Crystal, Symmetry, Case, Method, Remark, Result, lab value
Sc2S2Te, Immm, "(010) surface, 5.1 Å film", r²SCAN, -, calculated Eg (direct) 2.173 eV, -
RbVO3, Pbcm, "(010) surface plane, thickness t = 5.7 Å", mBEEF, -, calculated Eg (direct) 3.331 eV, "bulk RbVO3 (Pbcm): band gap = 3.1 eV (powder, 295 K, diffuse reflectance)"
Al5AsSb4, Imm2, "(100) surface plane, thickness t = 6.4 Å", r2SCAN+rVV10, -, calculated Eg (direct) 0.542 eV, -
BaScAuTe3, P2_1/m, "(001) surface plane, thickness t = 9.6 Å", HSE, -, calculated Eg (direct) 1.413 eV, -
Ga3Al2Sb5, C2, "(100) surface plane, thickness t = 4.8 Å", HSE, -, calculated Eg (direct) 0.414 eV, "Al0.4Ga0.6Sb (alloy, F-43m): band gap = 1.16 eV (300 K, cast ingot, p-type 8.6e17 to 2.8e18 cm-3, optical)"
TaAlN2, P3m1, "(11-20) surface plane, thickness t = 9.3 Å", HSEsol, doubtful, calculated Eg (direct) 0.842 eV, -
GaTe, R-3m, "nanosheet, 3L", HSE06+D3, -, calculated Eg (direct) 1.667 eV, "GaTe (P63/mmc): smallest direct gap = 1.45 eV (film, optical transmission)"
Ca2Cu2PAs, P-6m2, "(11-20) surface, 4.1 Å film", N12-SX, -, calculated Eg (direct) 1.775 eV, -
Sc2AsSb, P4/mmm, "(110) surface, 11.2 Å film", HISS+SOC, doubtful, calculated Eg (direct) 0.222 eV, -
Bi3SbS6, -, "(110) film, about 8 Å thick (on the ordered crystal's own axes)", LDA (VWN), -, calculated Eg (direct) 0.771 eV, -
W2RuSe4, P-1, -, vdW-DF2, -, calculated Eg (direct) 0.632 eV, -
VNICl3, P-1, -, HISS, -, calculated Eg (direct) 3.059 eV, -
Bi2OSF2, Pmc2_1, -, HISS+SOC, -, calculated Eg (direct) 3.132 eV; hole eff. mass (directional harmonic avg.) 1.019 m_0, -
LiAgMoO4, I-4, "(100) surface plane, thickness t = 12.6 Å", HSE, -, calculated Eg (direct) 4.511 eV, -
RbScTe2, R-3m, "(11-20) surface plane, thickness t = 8.5 Å", GGA-PBEsol, -, calculated Eg (direct) 1.291 eV, -
RbLiZnO2, I-4m2, -, GGA-PBEsol, -, calculated Eg (direct) 2.302 eV, -
KCuTe, -, "(11-20) film, about 11 Å thick (on the ordered crystal's own axes)", TASK, -, calculated Eg (direct) 2.506 eV, -
SrCF, C2/m, "(010) surface plane, thickness t = 8.1 Å", HSE, -, calculated Eg (direct) 4.587 eV, -
Rb2PBr5, -, "(100) surface slab, ≈12-Å-thick layer with the outermost Br substituted by I, indices in the ordered crystal's lattice basis", HSE, -, calculated Eg (direct) 2.899 eV, -
Sc3AlN4, Pmmn, "(010) surface, 11.1 Å film", HSE, -, calculated Eg (direct) 1.526 eV, -
BiAlO3, Pnma, "(100) surface plane, thickness t = 8.1 Å", HSE, -, calculated Eg (direct) 3.642 eV, -
Cs2GeSeTe, P21/m, "(010) surface, 8.8 Å film", HSE, -, calculated Eg (direct) 1.550 eV, -
In2Ga3P2Sb3, Cm, -, HISS+SOC, -, calculated Eg (direct) 0.834 eV, -
KNa2Sb, Fm-3m, "(110) surface plane, thickness t = 13.6 Å", HSE, -, calculated Eg (direct) 0.934 eV, "KNa2Sb (cubic, Fm-3m): band gap = 1.0 eV (p-type photocathode)"
AgBSe2, I-42d, "(110) surface, 6.0 Å film", GGA-PBEsol, -, calculated Eg (direct) 1.458 eV, -
Ag2CdGeSeTe3, Cm, "(010) surface, 13.3 Å film", PBEsol+D3, -, calculated Eg (direct) 0.406 eV, -
Rb2PdF3Br, Amm2, "(110) surface, 3.6 Å film", HSE, "doubtful: the cells may differ in a second way, such as a distortion that only some of them made, so their differences needn't come from the stated change", calculated Eg (direct) 4.097 eV, -
Bi2Sb4S4Te5, Cm, -, HSE12+SOC, doubtful: the gap is so narrow that the bands may be crossed or inverted, calculated Eg (direct) 0.080 eV, -
BiTe2Br4, P-1, "nanosheet, 2L", DFT-LDA, -, calculated Eg (direct) 1.163 eV, -
YScInN3, Pmmn, "(010) surface plane, thickness t = 9.4 Å", HSE, -, calculated Eg (direct) 2.519 eV, -
Li2BaSrBi2, P-3m1, "(11-20) surface, 9.9 Å film", HSE12s, -, calculated Eg (direct) 1.017 eV, -
Pb4CdS5, I4/m, "(001) surface plane, thickness t = 8.8 Å", TM, -, calculated Eg (direct) 1.389 eV, -